First-principles data

SevenNet-0 (machine-learned potential) gives hexagonal Zr2N2Te (P6_3/mmc) (P = 10 GPa) (remark: without LO-TO splitting) a highest optical phonon frequency at Γ of 502 cm⁻¹.

GGA-PBEsol gives Au3Ag (Pmm2) (at 3 GPa) (remark: without LO-TO splitting) a highest optical phonon frequency at Γ of 168 cm⁻¹.

r2SCAN+rVV10 predicts that rhombohedral CdSn2As2 (R-3m) (remark: without LO-TO splitting) has a highest optical phonon frequency at Γ of 187 cm⁻¹.

GFN1-xTB (tight binding) predicts that tetragonal In2Al2P3As (P-4m2) (under uniaxial strain of +3% in the [110] direction, other dimensions fixed) (remark: without LO-TO splitting) has a highest optical phonon frequency at Γ of 352 cm⁻¹.

MACE-MPA-0 (machine-learned potential) gives tetragonal V2AuCu (P4/mmm) (remark: without LO-TO splitting) a highest optical phonon frequency at Γ of 219 cm⁻¹.

r²SCAN gives tetragonal LiAgGa2S4 (I-42m) (biaxially strained by +2.4% in the (001) plane, cell otherwise fixed) (remark: without LO-TO splitting) a highest optical phonon frequency at Γ of 353 cm⁻¹.

PET-OMAD-S (machine-learned potential) gives tetragonal La2Pd2PBiO2 (P4mm) (remark: doubtful: it relaxed to a cell whose proportions differ from the given one's by over 8%; without LO-TO splitting) a highest optical phonon frequency at Γ of 329 cm⁻¹.

r²SCAN gives trigonal KYTe2 (P-3m1) (remark: without LO-TO splitting) a highest optical phonon frequency at Γ of 191 cm⁻¹.

MACE-MPA-0 (machine-learned potential) gives triclinic BaAl2SiSe6 (P1) (biaxially strained by +2.4% in the (010) plane, cell otherwise fixed) (remark: without LO-TO splitting) a highest optical phonon frequency at Γ of 401 cm⁻¹.

optB88-vdW predicts that trigonal KIrTe2 (P-3m1) (remark: without LO-TO splitting) has a highest optical phonon frequency at Γ of 179 cm⁻¹.

r²SCAN predicts that tetragonal FrCsAt2 (P4/mmm) (-1.6% (001) biaxial strain) (remark: without LO-TO splitting) has a highest optical phonon frequency at Γ of 56 cm⁻¹.

r²SCAN gives trigonal SrRu2O6 (P-31m) (+0.75% shear, axes [1-100] and [0001]) (remark: without LO-TO splitting) a highest optical phonon frequency at Γ of 668 cm⁻¹. When unstrained SrRu2O6 (layered hexagonal, Ru honeycomb, P-31m) is measured, the highest zone-centre phonon is 632.5 cm⁻¹ (powder, 300 K, polarized Raman).

SevenNet-0 (machine-learned potential) predicts that tetragonal La2PtNiB2N2 (P-4m2) (remark: without LO-TO splitting) has a highest optical phonon frequency at Γ of 975 cm⁻¹.

r²SCAN predicts that hexagonal RbY2AgS4 (P-6m2) (remark: without LO-TO splitting) has a highest optical phonon frequency at Γ of 320 cm⁻¹.

r²SCAN gives tetragonal Ga2SiSe (I-42d) (biaxially strained by +1% in the (100) plane, cell otherwise fixed) (remark: without LO-TO splitting) a highest optical phonon frequency at Γ of 404 cm⁻¹.

HSE gives gamma-TiCu (biaxially strained by +2.4% in the (100) plane, cell otherwise fixed) (remark: without LO-TO splitting) a highest optical phonon frequency at Γ of 300 cm⁻¹.